DFT results

Q: What does GGA-PBEsol give for CdCrSeTe in R3m?
A: The DOS within ~0.2 eV of E$_{F}$ is 0.501 states/eV per atom, the mean Fermi speed is 3.068 10⁵ m/s, the spin polarization near the Fermi level is 100 % and the largest local magnetic moment (spin contribution) is 3.629 Bohr magnetons.

Task: estimate the r2SCAN meta-GGA result for AuCs$_{2}$SbCl$_{6}$ in P4/mmm.
Answer: computed band gap 0.00 eV

Task: estimate the GGA-PBE result for NiFeB$_{2}$ in Amm2 (uniaxial [100] strain of -1.5%).
Answer: net spin moment 0.30 μB per atom

Task: estimate the revPBE result for Ga$_{4}$CuRu in Pmmm (biaxially strained by +1.5% in the (001) plane).
Answer: DOS within ~0.2 eV of E$_{F}$ 0.361 states/eV per atom

Task: estimate the GGA-PBEsol result for ordered CdS$_{0.5}$Se$_{0.5}$ in R3m (biaxially strained by -3% in the (0001) plane).
Answer: unit cell dimension a 4.086 angstrom, c-axis lattice parameter 21.25 angstrom, crystallographic density D$_{x}$ 5.447 g/cc, average nearest-neighbor distance ⟨d$_{NN}$⟩ 2.531 angstrom, shortest Cd–neighbor distance in the first coordination shell 2.506 angstrom and longest Cd bond length in the first coordination shell 2.619 angstrom

Q: What does DFT-LDA give for Pt$_{2}$NaS$_{3}$ in R$\bar{3}$m?
A: The direction-averaged hole mass m$_{h}$ (harmonic mean) is 1.259 m_e.

Task: estimate the GGA-PBE result for ordered EuSe$_{0.5}$Te$_{0.5}$ in R$\bar{3}$m (biaxially strained by +0.8% in the (0001) plane).
Answer: atomic volume 31.6 Å³/atom

Task: estimate the PBE+D3(BJ) result for WSnS$_{4}$ in P$\bar{6}$m2 (at 1 GPa) (remark: doubtful: the gap is so narrow that the bands may be crossed or inverted).
Answer: computed minimum direct band gap 1.274 eV

Q: What does HSE06 hybrid DFT give for ordered KI$_{0.5}$Br$_{0.5}$ in P4/mmm?
A: The computed minimum direct band gap is 5.175 eV.

Task: estimate the GGA-PBEsol result for Al$_{5}$BN$_{3}$As$_{3}$ in Cm (at 3 GPa).
Answer: atomic volume 14.2 Å³/atom

Q: What does PET-OMat-S (machine-learned potential) give for Nb4AsP3 in Pmm2?
A: The ΔE$_{f}$ is -0.90 eV atom⁻¹.

Q: What does PET-OMat-S (machine-learned potential) give for ordered RuGe$_{0.5}$Si$_{0.5}$ in P4/mmm?
A: The shear modulus (VRH average) is 95.28 GPa, the polycrystalline Young's modulus (Hill) is 250.7 GPa, the elastic constant C$_{11}$ is 439.7 GPa, the elastic constant C$_{12}$ is 117.4 GPa, the elastic constant C$_{13}$ is 126.1 GPa and the elastic constant C$_{33}$ is 418.5 GPa.

Task: estimate the GGA-PBEsol result for HfPbO$_{2}$F$_{2}$ in R3m (remark: doubtful: it includes the strain energy of another functional's geometry).
Answer: ΔE$_{f}$ -2.88 eV atom⁻¹

Task: estimate the GGA-PBEsol result for CrAgS$_{2}$ in C2/m.
Answer: largest local magnetic moment (spin contribution) 2.588 Bohr magnetons
In experiments on CrAgS2 (R3m), the ordered moment is 2.66 μB (for Cr, 1.5 K, neutron powder diffraction).

Task: estimate the GGA-PBEsol result for TeSe$_{3}$ in P4/mmm (uniaxial [001] strain of -0.8%).
Answer: wavenumber of the lowest-lying optical phonon at the Brillouin zone centre (negative if imaginary) 59.86 cm^-1

Task: estimate the HSE06@PBE result for 8H-ZnS in P6$_{3}$mc.
Answer: computed minimum direct band gap 3.425 eV
When it is measured, the band gap is 3.83 eV (8H).

Task: estimate the r2SCAN meta-GGA result for MoHfGaAlO$_{8}$ in Cm (biaxially strained by +2.4% in the (010) plane).
Answer: computed minimum direct band gap 2.154 eV

Q: What does GGA-PBE give for GaIn$_{2}$N$_{3}$ in P3m1 (remark: doubtful)?
A: The shear modulus (VRH average) is 58.38 GPa, the polycrystalline Young's modulus (Hill) is 152.6 GPa, the elastic constant C$_{11}$ is 219.4 GPa, the elastic constant C$_{12}$ is 91.18 GPa, the elastic constant C$_{13}$ is 73.85 GPa and the elastic constant C$_{33}$ is 270.2 GPa.

Q: What does B3LYP give for ordered Sr$_{0.5}$Ca$_{0.5}$TiO$_{3}$ in I$\bar{4}$2m ([100]–[001] shear strain: +3%)?
A: The computed minimum direct band gap is 4.157 eV.

Q: What does r2SCAN meta-GGA give for Co2PdNi in P21/m?
A: The DOS within ~0.2 eV of E$_{F}$ is 0.949 states/eV per atom, the spin polarization near the Fermi level is -72.26 % and the largest local magnetic moment (spin contribution) is 2.032 Bohr magnetons.

Task: estimate the SevenNet-l3i5 (machine-learned potential) result for ScHf4N5 in I4/m (-3% uniaxial strain along [110]).
Answer: atomic volume 11.5 Å³/atom

Q: What does PET-OMAD-S+D3(BJ) (machine-learned potential) give for Al4Se3S in P3m1?
A: The ΔE$_{f}$ is -0.66 eV atom⁻¹.

Q: What does r²SCAN+D3(BJ)-ATM give for ZrGeO4 in P2/c?
A: The computed minimum direct band gap is 4.250 eV.

Task: estimate the HSE06@PBE result for anatase HfO$_{2}$ in I4$_{1}$/amd.
Answer: computed band gap 6.24 eV
In the lab, HfO2 (phase not stated) shows a band gap of 5.6 eV (approximate, gate dielectric).